Simulation summary

Ag2CdGeS4 (Pmn21) | DFT-HSE06 | calculated E_gap: 1.76 eV; vs measured: Ag2CdGeS4 (Pna21): band gap 2.32 eV (UV/vis/NIR diffuse reflectance)
cubic Co₃Ac₂O₉ (I23) | DFT-HSE06 | calculated E_gap: 1.99 eV
K3MoO5 (I4/m) | r2SCAN+rVV10 | calculated E_gap: 2.18 eV
GdHBr (R3m) | DFT-HSE06 | calculated E_gap: 0.00 eV
orthorhombic Cu₃Te₄Cl₄ (Cmce) | optB86b-vdW | calculated E_gap: 0.00 eV
Pd2VO6 (P42/mnm) | DFT-HSE06 | calculated E_gap: 1.25 eV
cubic Tm₂GeTe₄ (Fd3̄m) | r2SCAN+rVV10 (remark: 4f levels left out) | calculated E_gap: 0.91 eV
Cu2MgSnS4 (I-4) | DFT-HSE06 | calculated E_gap: 1.54 eV; vs measured: Cu2MgSnS4 (I-4): band gap 1.55 eV (film, optical absorption)
monoclinic ReCaSiO₅ (C2/c) | DFT-r2SCAN | calculated E_gap: 1.47 eV
monoclinic V₃MgO₉ (C2/c) | DFT-HSE06 | calculated E_gap: 1.12 eV
Cu4In3AlSe8 (P1) | DFT-HSE06 | calculated E_gap: 1.08 eV; vs measured: CuIn0.75Al0.25Se2 (alloy, I-42d): band gap 1.2 eV (film, optical transmission)
monoclinic SbSe₃ (P2₁) | r2SCAN+rVV10 | calculated E_gap: 0.62 eV
FeNb5O14 (P-1) | DFT-r2SCAN | calculated E_gap: 0.90 eV
InGe5N7 (F-43m) | DFT-HSE06 | calculated E_gap: 0.00 eV
orthorhombic Ga₂FeMn (Pmmm) | DFT-r2SCAN | calculated E_gap: 0.00 eV
Zr3Pt4Sb4 (P-43m) | DFT-HSE06 | calculated E_gap: 1.58 eV
rhombohedral Al₆Ge (R3̄m) | DFT-r2SCAN | calculated E_gap: 0.00 eV
rhombohedral BiZr₂S (R3̄m) | DFT-r2SCAN | calculated E_gap: 0.00 eV
orthorhombic NbBaRbO₄ (P2₁2₁2₁) | DFT-HSE06 | calculated E_gap: 5.95 eV
monoclinic VRuYO₆ (P2₁/c) | DFT-r2SCAN | calculated E_gap: 0.15 eV
NbNi3Se5 (Pnma) | r2SCAN+rVV10 | calculated E_gap: 0.00 eV
SiP2O7 (Pa-3) | DFT-HSE06 | calculated E_gap: 7.94 eV
tetragonal NbMgCs₂Te₄ (I4̄2m) | DFT-r2SCAN | calculated E_gap: 0.27 eV
tetragonal AgZr₂Si (I4/mmm) | DFT-r2SCAN | calculated E_gap: 0.00 eV
monoclinic Ga₂Be₄Ge₃SiN₁₀ (C2) | r2SCANh | calculated E_gap: 4.26 eV
orthorhombic Ba₂OSe (Pmmn) | DFT-HSE06 | calculated E_gap: 2.92 eV
MgCoPdO3 (P3m1) | r2SCAN+U | calculated E_gap: 0.00 eV
YNb3O6 (Immm) | DFT-r2SCAN | calculated E_gap: 0.19 eV
cubic ReMoMn₆N₈ (F4̄3m) | DFT-r2SCAN | calculated E_gap: 0.00 eV
rhombohedral WSc₃O₆ (R3) | r2SCAN+U | calculated E_gap: 2.27 eV
tetragonal RuZrO₄ (I4₁md) | DFT-HSE06 | calculated E_gap: 1.57 eV
Fe2SBr2 (Fmm2) | DFT-r2SCAN | calculated E_gap: 1.03 eV